Calculations on CdSiAs2 [No. 8] with MS-B86bl yield an electronic density of states near the Fermi level (within about 0.4 eV) of 0.261 states/eV per atom. Calculations on MoPtO4 [No. 30] with GGA-PBEsol (remark: doubtful: the average over energy may be far from the value at the Fermi level itself, and can even change the other way) yield an electronic density of states near the Fermi level (within about 0.4 eV) of 0.394 states/eV per atom. With BLYP, we obtain for In3Cu4Ni4Pd [No. 156] (at 6 GPa) an electronic density of states near the Fermi level (within about 0.4 eV) of 0.491 states/eV per atom. Calculations on ordered NbSn1.5Ge0.5 [No. 43] with HSE yield an electronic density of states near the Fermi level (within about 0.4 eV) of 0.410 states/eV per atom. Calculations on Ti6Nb3FeRu2 [Cmmm] (-1.5% uniaxial strain along [100]) with r²SCAN yield an electronic density of states near the Fermi level (within about 0.4 eV) of 0.793 states/eV per atom, a strain energy of 0.928 meV atom⁻¹ and a σ (uniaxial, tension positive) of -1.377 GPa. Calculations on Ni2Co2GeSi [No. 123] (on the lattice of Ni2Pd2GeSi) with r²SCAN yield an electronic density of states near the Fermi level (within about 0.4 eV) of 0.765 states/eV per atom, a spin polarization near the Fermi level of -39.80 % and a highest spin moment of any atom of 0.735 μB. With r²SCAN, we obtain for ordered Al2Te0.75Se0.25 [No. 38] (remark: doubtful: it relaxed to a cell whose proportions differ from the given one's by over 8%) an electronic density of states near the Fermi level (within about 0.4 eV) of 0.286 states/eV per atom. With GGA-PBEsol, we obtain for CoOsZr2 [No. 166] (+1.5% biaxial strain in the (110) plane) (remark: not the ground state) an electronic density of states near the Fermi level (within about 0.4 eV) of 0.661 states/eV per atom, a highest spin moment of any atom of 0.907 μB, a strain energy of 5.945 meV atom⁻¹ and a direction-averaged in-plane stress σ_ip (positive for tension) of 3.778 GPa. With TASK, we obtain for Ge3Ga2Te6 [No. 166] an electronic density of states near the Fermi level (within about 0.4 eV) of 0.298 states/eV per atom. Calculations on Cd5FeY [No. 123] (+0.8% biaxial strain in the (110) plane) with HSE (remark: not the ground state) yield an electronic density of states near the Fermi level (within about 0.4 eV) of 0.463 states/eV per atom and a highest spin moment of any atom of 3.125 μB. Calculations on FeTaN4 [No. 18] (on the lattice of FeRuN4) with OFR2 yield an electronic density of states near the Fermi level (within about 0.4 eV) of 0.456 states/eV per atom. With EV93, we obtain for CoVSi [No. 62] (+5.4% shear strain between [100] and [010]) an electronic density of states near the Fermi level (within about 0.4 eV) of 0.721 states/eV per atom. With AM05, we obtain for Pt3Co [No. 12] (spins 90° spiral) an electronic density of states near the Fermi level (within about 0.4 eV) of 1.531 states/eV per atom, a highest spin moment of any atom of 1.731 μB and an energy referenced to the solution from a parallel initial spin alignment of 226.8 meV per Co atom. When Pt3Co (Cu3Au type, Pm-3m) is measured, the ordered moment is 1.64 μB (for Co, atomically ordered). Calculations on HfNb3Co8Al4 [Pm-3m] with HSE yield an electronic density of states near the Fermi level (within about 0.4 eV) of 0.321 states/eV per atom, a spin polarization near the Fermi level of 30.30 % and a highest spin moment of any atom of 1.273 μB. With r²SCAN, we obtain for La2SbSe [No. 227] an electronic density of states near the Fermi level (within about 0.4 eV) of 0.424 states/eV per atom and a ΔE relative to the P4/mmm configuration of -15.30 meV atom⁻¹. With vdW-DF2, we obtain for Rh4Y3CeP4 [No. 5] (+2% biaxial strain in the (001) plane) (remark: doubtful: the average over energy may be far from the value at the Fermi level itself, and can even change the other way) an electronic density of states near the Fermi level (within about 0.4 eV) of 1.061 states/eV per atom. Calculations on MoZrSi2C4 [No. 156] (P3m1 order with 30% unlike pairs) with HSE (remark: doubtful: the average over energy may be far from the value at the Fermi level itself, and can even change the other way) yield an electronic density of states near the Fermi level (within about 0.4 eV) of 0.226 states/eV per atom. With r²SCAN, we obtain for Co3U2Si [No. 194] (+1.2% biaxial strain in the (0001) plane) an electronic density of states near the Fermi level (within about 0.4 eV) of 0.966 states/eV per atom, a spin polarization near the Fermi level of 22.87 % and a highest spin moment of any atom of 1.023 μB. With v2-sregTM, we obtain for Ru4OsCrTa6 [No. 71] an electronic density of states near the Fermi level (within about 0.4 eV) of 0.873 states/eV per atom. With mBEEF, we obtain for ScYTe4 [No. 5] an electronic density of states near the Fermi level (within about 0.4 eV) of 0.345 states/eV per atom. With SCAN, we obtain for TaRh [Pmma] an electronic density of states near the Fermi level (within about 0.4 eV) of 0.760 states/eV per atom. With optB88-vdW, we obtain for C18H10F2N2Se4 [No. 2] an electronic density of states near the Fermi level (within about 0.4 eV) of 0.094 states/eV per atom. Calculations on FePtNi14 [Amm2] (-2.25% biaxial strain in the (100) plane) with GGA-PBEsol yield an electronic density of states near the Fermi level (within about 0.4 eV) of 1.416 states/eV per atom, a spin polarization near the Fermi level of -56.75 %, a highest spin moment of any atom of 2.675 μB, a strain energy of 16.97 meV atom⁻¹ and a direction-averaged in-plane stress σ_ip (positive for tension) of -11.91 GPa. Calculations on TaMo2Si3C6 [P3m1] with LDA yield an electronic density of states near the Fermi level (within about 0.4 eV) of 0.432 states/eV per atom. With v2-sregTM, we obtain for RuHfTa6 [No. 65] an electronic density of states near the Fermi level (within about 0.4 eV) of 0.996 states/eV per atom. Calculations on Mn7Ga2O6 [C2/m] with r²SCAN yield an electronic density of states near the Fermi level (within about 0.4 eV) of 0.361 states/eV per atom, a spin polarization near the Fermi level of 38.84 % and a highest spin moment of any atom of 3.950 μB. Calculations on AlFe [Pm-3m] with LDA yield an electronic density of states near the Fermi level (within about 0.4 eV) of 1.238 states/eV per atom, a spin polarization near the Fermi level of -47.80 % and a highest spin moment of any atom of 0.653 μB. As measured, it has an ordered moment of 0 μB (for Fe). Calculations on Sc5GeSeS4 [No. 12] (+3.6% biaxial strain in the (010) plane, other dimensions held) with LDA yield an electronic density of states near the Fermi level (within about 0.4 eV) of 0.259 states/eV per atom. With r²SCAN, we obtain for CoNbTa [No. 125] an electronic density of states near the Fermi level (within about 0.4 eV) of 0.899 states/eV per atom. With SCAN+rVV10, we obtain for MoGe3S4Se4 [No. 156] an electronic density of states near the Fermi level (within about 0.4 eV) of 0.310 states/eV per atom. Calculations on Fe3B [No. 121] (-3% biaxial strain in the (001) plane) with HISS yield an electronic density of states near the Fermi level (within about 0.4 eV) of 0.254 states/eV per atom, a spin polarization near the Fermi level of -22.42 % and a highest spin moment of any atom of 2.870 μB. With HSE, we obtain for Ag3CuZn [No. 8] (on the lattice of ZnAuAg3) an electronic density of states near the Fermi level (within about 0.4 eV) of 0.237 states/eV per atom.